Simulation summary

Cu3Au-type TiZn3 by GGA-PBEsol -> volume 14.3 Å³ per atom [expt.: volume = 15.20 Å³/atom (diffraction)]
L12 Ag3Mg (Pm-3m) by RPBE -> volume 18.6 Å³ per atom [expt.: volume = 17.34 Å³/atom (diffraction)]
AlB3N4 (P-4m2) by PBE+D3(BJ) -> volume 6.9 Å³ per atom
B6Nb2V (R-3m, no. 166) by GGA-PBEsol -> volume 8.7 Å³ per atom
Al3Pt2 (P-3m1, no. 164), 10 GPa by GGA-PBEsol -> volume 15.0 Å³ per atom
zinc-blende boron nitride, uniaxially strained by +2.4% along [001] by non-SCC DFTB (tight binding) -> volume 6.5 Å³ per atom [expt.: unstrained BN (F-43m): volume = 5.91 Å³/atom (diffraction)]
rutile magnesium fluoride, uniaxially strained by +1% along [001] by PET-MAD-S 1.6 (machine-learned potential) -> volume 10.8 Å³ per atom [expt.: unstrained MgF2 (P42/mnm): volume = 10.88 Å³/atom (diffraction)]
strontium nitride chloride (Sr2NCl) (R-3m, no. 166) by PBE+D3 -> volume 23.0 Å³ per atom [expt.: volume = 22.81 Å³/atom (diffraction)]
face-centered cubic zirconium by EAM (force field) -> volume 23.3 Å³ per atom [expt.: Zr (Im-3m): volume = 23.72 Å³/atom (diffraction)]
C54 titanium disilicide (Fddd, no. 70), 4 GPa by optB88-vdW -> volume 14.1 Å³ per atom [expt.: TiSi2 (Fddd) at ambient pressure: volume = 14.14 Å³/atom (diffraction)]
rock-salt strontium telluride, uniaxially strained by -3% along [001] by PW91 -> volume 37.0 Å³ per atom
ZrHfC2 (P4/mmm) by GGA-PBEsol -> volume 12.5 Å³ per atom
C3Si2Ti (P3m1, no. 156), -1.5% biaxial strain parallel to (0001) by GGA-PBEsol -> volume 11.0 Å³ per atom
gallium antimonide (GaSb), +2% biaxial strain parallel to (001) by r²SCAN -> volume 29.5 Å³ per atom
Mg2O3Zn (P-3m1, no. 164) by r²SCAN -> volume 9.4 Å³ per atom
Ge3Sn (P-4m2) by PET-OMAD-S (machine-learned potential) -> volume 25.6 Å³ per atom
rutile osmium dioxide, 7.5 GPa by PET-OMAD-S (machine-learned potential) -> volume 10.3 Å³ per atom [expt.: OsO2 (P42/mnm) at ambient pressure: volume = 10.75 Å³/atom (diffraction)]
CsCl-type CaHg by GGA-PBEsol -> volume 25.7 Å³ per atom
titanium trialuminide (TiAl3) (Cmmm, no. 65) by PET-OMAD-S (machine-learned potential) -> volume 15.8 Å³ per atom
barium triselenide (BaSe3) (P-421m, no. 113) by SCAN -> volume 29.0 Å³ per atom [expt.: volume = 28.15 Å³/atom (diffraction)]
cadmium telluride (CdTe) by GGA-PBEsol -> volume 34.4 Å³ per atom [expt.: volume = 34.01 Å³/atom (diffraction)]
TaGa3 (I4/mmm) by SevenNet-l3i5 (machine-learned potential) -> volume 16.1 Å³ per atom [expt.: volume = 16.05 Å³/atom (diffraction)]
O4TaV (I-4m2, no. 119) by MACE-MPA-0 (machine-learned potential) -> volume 12.9 Å³ per atom
Nowotny–Juza AsLiMg by PET-OMat-S (machine-learned potential) -> volume 19.9 Å³ per atom
defect chalcopyrite cadmium indium telluride by GGA-PBEsol -> volume 34.5 Å³ per atom [expt.: volume = 34.10 Å³/atom (diffraction)]
wurtzite zinc telluride (P63mc, no. 186), 6 GPa by GGA-PBEsol -> volume 25.4 Å³ per atom [expt.: ZnTe (P63mc) at ambient pressure: volume = 27.59 Å³/atom (diffraction)]
AlBNP (P3m1, no. 156), +1.6% biaxial strain parallel to (0001) by PET-MAD-S 1.6 (machine-learned potential) -> volume 11.8 Å³ per atom
CdIrSi3 (I4mm, no. 107) by GGA-PBEsol -> volume 16.2 Å³ per atom
AsCNb2 MAX phase by SevenNet-l3i5 (machine-learned potential) -> volume 14.6 Å³ per atom
AsGa3P2 (P3m1, no. 156) by PET-OMAD-S (machine-learned potential) -> volume 20.9 Å³ per atom
L10 AuCu by EAM (force field) (remark: doubtful: it relaxed to a cell whose proportions differ from the given one's by over 8%) -> volume 14.1 Å³ per atom [expt.: volume = 14.39 Å³/atom (diffraction)]
W3Ru (Pm-3m) by revPBE -> volume 15.9 Å³ per atom